Calculated properties

* WN (P63mc): DFT-PBE volume 12 Å³/atom; vs experiment: WN (P-6m2): volume = 10.23 Å³/atom (diffraction)
* Fe1 Hf1 O6 Sr2 (Fm-3m, cubic), -1.6% isotropic strain within the (001) plane: DFT-r2SCAN volume 12 Å³/atom
* hcp Cd (P63/mmc): DFT-PBEsol volume 21 Å³/atom; vs experiment: volume = 21.59 Å³/atom (diffraction)
* O6 Pb1 Sc2 Zr1 (R32, rhombohedral): PET-OMAD-S (machine-learned potential) volume 13 Å³/atom
* ordered Ge0.1875Si0.8125 (Cm, monoclinic), uniaxially strained by +2% along [100]: GFN1-xTB (tight binding) volume 23 Å³/atom
* Cl1 In1 Na1 P1 (P2/m, monoclinic), at 3 GPa: r2SCAN+D3(BJ) volume 21 Å³/atom
* ordered CoGe1.75Si0.25 (C2, monoclinic), uniaxially strained by +0.75% along [100]: DFT-PBE volume 14 Å³/atom
* ordered KCl0.75Br0.25 (R-3m, rhombohedral): DFT-r2SCAN volume 32 Å³/atom
* Ag1 Al4 Co1 Ni2 (Pmmm, orthorhombic): SevenNet-l3i5 (machine-learned potential) (remark: doubtful: it relaxed to a cell whose proportions differ from the given one's by over 8%) volume 13 Å³/atom
* F6 Mn1 Na1 V1 (P42nm, tetragonal), +1% isotropic strain within the (001) plane: DFT-r2SCAN volume 13 Å³/atom
* hexagonal ZrP (P63/mmc): MACE-MPA-0 (machine-learned potential) volume 19 Å³/atom; vs experiment: ZrP (Fm-3m): volume = 18.30 Å³/atom (diffraction)
* ordered BeTe0.25S1.75 (F-43m, cubic): DFT-r2SCAN volume 20 Å³/atom
* cubic K2SnCl6 (Fm-3m), +2% uniaxial strain along [111]: DFT-PBEsol volume 28 Å³/atom; vs experiment: unstrained K2SnCl6 (Fm-3m): volume = 27.45 Å³/atom (diffraction)
* O1 P1 Ta1 (P21/c, monoclinic): DFT-PBEsol (remark: doubtful: it relaxed to a cell whose proportions differ from the given one's by over 8%) volume 14 Å³/atom
* Al1 Sc1 (Fd-3m, cubic): DFT-PBEsol volume 19 Å³/atom
* Mg1 Te3 Zn2 (Imm2, orthorhombic): DFT-r2SCAN volume 30 Å³/atom
* Pb2RuNbO6 (I4/m): DFT-PBEsol volume 13 Å³/atom
* Cd1 Cr3 Ni1 O8 (R-3m, rhombohedral): PBE+U volume 13 Å³/atom
* B1 Ga1 K2 O4 (F-43m, cubic): PET-OMAD-S (machine-learned potential) volume 13 Å³/atom
* Co2NiSi6 (I4/mmm): PET-OMat-S (machine-learned potential) volume 13 Å³/atom
* ordered Si0.5Ge0.5 (P-6m2, hexagonal), +2.4% isotropic strain within the (10-10) plane: CHGNet 0.3.0 (machine-learned potential) volume 23 Å³/atom
* Eu1 Sb2 Si1 (P3m1, trigonal): SevenNet-l3i5 (machine-learned potential) (remark: doubtful: it relaxed to a cell whose proportions differ from the given one's by over 8%) volume 35 Å³/atom
* As1 Br1 Co1 Zn1 (R3m, rhombohedral), -1.2% isotropic strain within the (0001) plane: PET-MAD-S 1.6 (machine-learned potential) volume 20 Å³/atom
* alpha-manganese(II) sulfate, -0.75% isotropic strain within the (100) plane: PET-OMat-S+D3(BJ) (machine-learned potential) volume 12 Å³/atom; vs experiment: unstrained MnSO4 (Cmcm): volume = 12.09 Å³/atom (diffraction)